| Formula | Space group | System | Theory | Atomic volume [Å^3/atom] | expt. |
|---|---|---|---|---|---|
| rhombohedral C5 Mo1 Si3 W1 | R3m | -4.5% (0001) biaxial strain | MACE-MPA-0 (machine-learned potential) | 11 | - |
| Zr2Co2Sn | P4/mbm | - | GGA-PBEsol | 16 | - |
| orthorhombic B2 Ti1 V1 | Pmc21 | pressurized to 5 GPa | PET-OMAD-S (machine-learned potential) | 9 | - |
| C4H10N2O4 | P212121 | - | HSE06+D3 | 8 | volume = 8.11 Å³/atom (diffraction) |
| orthorhombic Cu1 W9 | Cmmm | - | PET-OMat-S (machine-learned potential) | 16 | - |
| cubic B1 La3 Pb1 | Pm-3m | - | GGA-PBEsol | 29 | - |
| monoclinic Au2 Cd1 Se3 Si1 Te1 | Cm | - | PBEsol+U | 26 | - |
| orthorhombic ordered GeSe0.5S1.5 | Pmc21 | - | r2SCAN meta-GGA | 21 | - |
| GePb6C6Sn | R3m | - | r2SCAN meta-GGA | 20 | - |
| Cu3In2Bi | Amm2 | at 10 GPa | GGA-PBEsol | 17 | - |
| RuZrVN2 | R3m | - | r2SCAN meta-GGA | 12 | - |
| tetragonal Fe1 Ti4 Zn1 | P4/mmm | - | HSE06 hybrid DFT | 15 | - |
| rhombohedral N4 Ti5 | R-3m | - | PET-MAD-S 1.6 (machine-learned potential) | 10 | - |
| VW3Se8 | Pmm2 | - | GFN1-xTB (tight binding) | 18 | - |
| Ti3Al | P63/mmc | +0.5% biaxial strain in the (11-20) plane | MACE-MPA-0+D3(BJ) (machine-learned potential) | 16 | unstrained Ti3Al (P63/mmc): volume = 16.72 Å³/atom (300 K, diffraction) |
| trigonal C6 Ta3 Ti2 W1 | P-3m1 | - | vdW-DF3-opt1 | 11 | - |
| triclinic ordered Hg0.2Zn0.4Cd0.4S0.2Te0.8 | P1 | P1 atomic arrangement with 56% mixed pairs | HSE06 hybrid DFT | 30 | - |
| tetragonal C1 In2 S1 | I-42d | ε_[110] = +1.5%, uniaxial | MACE-MPA-0 (machine-learned potential) | 21 | - |
| orthorhombic O2 Sn1 | Pbca | - | r2SCAN meta-GGA | 13 | O2 Sn1 (P42/mnm): volume = 11.92 Å³/atom (diffraction) |
| tetragonal Al3 La2 Pd4 Si1 | P-4m2 | - | PET-MAD-S 1.6 (machine-learned potential) | 19 | - |
| trigonal Mg1 Pb1 Sn1 Te3 | P3m1 | - | DFT-LDA | 29 | - |
| trigonal As1 I1 Te1 | P3m1 | - | HSE06+D3 | 31 | - |
| trigonal Bi2 C1 F2 | P-3m1 | - | SevenNet-0 (machine-learned potential) | 18 | - |
| Cu2ZnSiS4 | Pmn21 | -0.75% uniaxial strain along [001] | MACE-MPA-0 (machine-learned potential) | 18 | unstrained Cu2ZnSiS4 (Pmn21): volume = 18.26 Å³/atom (296 K, diffraction) |